Simulation summary

LiSrLaCl$_{6}$ (P3) by r²SCAN+rVV10 => average volume per atom 23 A^3/atom
FeB-type TiB by DFT (r2SCAN) => average volume per atom 11 A^3/atom [expt.: volume = 10.67 Å³/atom (diffraction)]